We ran rigid-ion Morse (force field) on germanium dioxide (P63/mmc, no. 194) and found that its volume is 20.8 Å³ per atom. Experiment gives GeO2 (P42/mnm) a volume of 9.22 Å³/atom (diffraction).

When BaCa2Ti3O9 (Cmmm) is calculated with DFT-PBEsol, the theoretical smallest direct gap is 2.026 eV.

When ordered Ba0.5Sr0.5TiO3 (P4/mmm, no. 123) (uniaxial strain ε = +2% along [110]) is calculated with rigid-ion Morse (force field), the energy relative to the unstrained cell is 2.094 meV/atom and the uniaxial stress, positive in tension is 2.642 GPa.

We ran PET-MAD-S 1.6 (machine-learned potential) on Cu3NbSe3S (R3m, no. 160) (+2% isotropic strain within the (11-20) plane) and found that its energy relative to the unstrained cell is 3.744 meV/atom and its mean in-plane stress, positive in tension is 1.349 GPa.